Calculated properties

Formula & Space group & Case & experiment & Theory & Result \\
\hline
ordered Mg$_{0.5}$Zn$_{0.5}$O & #164 & +1.2% strain applied along the [11$\bar{2}$0] axis & - & r²SCAN & a-axis lattice constant 2.997 Å; unit-cell parameter c 14.64 Å; volumetric mass density 5.280 g/cm3; average distance from each atom to its closest neighbor 2.104 Å; shortest Mg–neighbor distance in the first coordination shell 2.090 Å; maximum first-shell Mg–neighbour separation r$_{max}$ 2.125 Å \\
calcium zinc antimonide (CaZn$_2$Sb$_2$) & #164 & 4 GPa & CaZn2Sb2 (P-3m1) at ambient pressure: a = 4.441 Å & PBE & a-axis lattice constant 4.393 Å; unit-cell parameter c 7.247 Å; volumetric mass density 5.682 g/cm3; average distance from each atom to its closest neighbor 2.762 Å; shortest Zn–neighbor distance in the first coordination shell 2.671 Å; maximum first-shell Zn–neighbour separation r$_{max}$ 2.753 Å \\
LiNbO3 & R-3c & at 16 GPa & LiNbO3 (R-3c) at ambient pressure: a = 5.138, c = 13.499 Å (diffraction); LiNbO3 (trigonal 3m, R3c) at ambient pressure: density = 4.64 g/cm³ (single crystal) & PBEsol & a-axis lattice constant 5.046 Å; unit-cell parameter c 13.22 Å; volumetric mass density 5.054 g/cm3; average distance from each atom to its closest neighbor 1.870 Å \\
hafnium tantalum carbide (Hf$_2$Ta$_3$C$_5$) & #166 & -1% strain applied along the [1$\bar{1}$00] axis & - & PBEsol & a-axis lattice constant 3.165 Å; unit-cell parameter c 39.17 Å; volumetric mass density 13.99 g/cm3; average distance from each atom to its closest neighbor 2.234 Å; shortest C–neighbor distance in the first coordination shell 2.218 Å; maximum first-shell C–neighbour separation r$_{max}$ 2.298 Å \\